First-principles data

With r2SCAN+rVV10, we obtain for Cd5Se4S [#160] a bulk modulus K of 56 GPa.
Experimentally, NbCo2 (Fd-3m) has a Young's modulus of 290 GPa (nanoindentation). Calculations on C15 NbCo2 with r2SCAN yield an elastic shear modulus of 87 GPa and an elastic modulus (E) of 230 GPa.
Calculations on BaGa [#166] with optB86b-vdW yield a magnetic moment per atom of 0.00 μ_B/atom.
With HSE06, we obtain for Zn2TeSe [#160] a magnetic moment per atom of 0.00 μ_B/atom.
With r2SCAN, we obtain for Pr3Ni4Si4 [#71] a mean atomic volume of 18.0 Å3/atom.
With PET-MAD, by classical dynamics at 300 K, we obtain for Lu2O2(CN2) [#164] (temperature: 1600) a linear expansion coefficient α at 300 K from uMLIP molecular dynamics of 9.8 ppm/K.
Calculations on langbeinite-type K2Mg2Be3F12 with PBEsol, harmonic yield a lowest Γ-point optical phonon frequency (PBEsol, negative if imaginary) of -20 cm-1, a PBEsol maximum zone-center phonon frequency without the nonanalytic term of 907 cm-1, a minimum phonon wavenumber over wave vectors that double the unit cell (DFT-PBEsol, negative when imaginary) of -28 cm-1, a largest imaginary phonon frequency from PBEsol (shown as negative, 0 if none) of -28 cm-1 and an upper edge of the PBEsol phonon spectrum of 916 cm-1.
Calculations on CdSiN2 [I-42d] with r2SCAN yield a mean atomic volume of 11.8 Å3/atom.